{"formula": "rhombohedral SnZrCl6", "sg": "R-3", "case": "-0.8% axial strain in the [0001] direction", "xc": "DFT-HSE06", "volume [Å³ per atom]": 29}
{"formula": "orthorhombic CsNO3", "sg": "Pmmn", "xc": "PET-MAD-S 1.6 (machine-learned potential)", "volume [Å³ per atom]": 18, "experiment": "CsNO3 (P31): volume = 17.70 Å³/atom (diffraction)"}
{"formula": "cubic PdNiIn2", "sg": "Fm-3m", "xc": "SCAN", "volume [Å³ per atom]": 16}
{"formula": "cubic Ca3PbF8", "sg": "Pm-3m", "case": "+1.6% isotropic strain within the (001) plane", "xc": "DFT-PBEsol", "volume [Å³ per atom]": 15}
{"formula": "monoclinic CaMg5Se6", "sg": "C2/m", "case": "-1% isotropic strain within the (100) plane", "xc": "DFT-r2SCAN", "volume [Å³ per atom]": 21}
{"formula": "tetragonal Al2S3", "sg": "I41md", "xc": "DFT-HSE06", "volume [Å³ per atom]": 24}
{"formula": "orthorhombic K3BiSe4", "sg": "Cmmm", "xc": "DFT-r2SCAN", "volume [Å³ per atom]": 32}
{"formula": "monoclinic Ca3CdF4Cl4", "sg": "Pm", "xc": "rVV10", "volume [Å³ per atom]": 20}